[DFT (r2SCAN)] γ-Ti3O5 (C2/c): lattice constant a = 10.10 Å, lattice constant b = 5.040 Å, lattice constant c = 7.211 Å, density = 4.368 g/cm³, mean distance to the nearest neighbour = 1.946 Å, β of the conventional cell = 112.2 °; vs measured: a = 10.115, b = 5.074, c = 7.182 Å (on the paper's own axes), density = 4.35 g/cm³ (γ, monoclinic, X-ray density)
[DFT (r2SCAN)] CaRuN3 (Cmcm, No. 63): lattice constant a = 3.953 Å, lattice constant b = 11.91 Å, lattice constant c = 5.802 Å, density = 4.456 g/cm³, mean distance to the nearest neighbour = 1.724 Å
[r²SCAN+rVV10] InB2N3 (P63/m, No. 176), under 3 GPa pressure: lattice constant a = 4.866 Å, lattice constant c = 6.066 Å, density = 4.765 g/cm³, mean distance to the nearest neighbour = 1.555 Å, shortest distance from N to its first shell of neighbours = 1.460 Å, longest distance from N to its first shell of neighbours = 1.465 Å
[DFT (r2SCAN)] HfZr5C3N3 (Cm), -3.6% biaxial strain in the (001) plane: lattice constant a = 11.96 Å, lattice constant b = 3.112 Å, lattice constant c = 8.046 Å, density = 8.286 g/cm³, mean distance to the nearest neighbour = 2.231 Å, shortest distance from C to its first shell of neighbours = 2.216 Å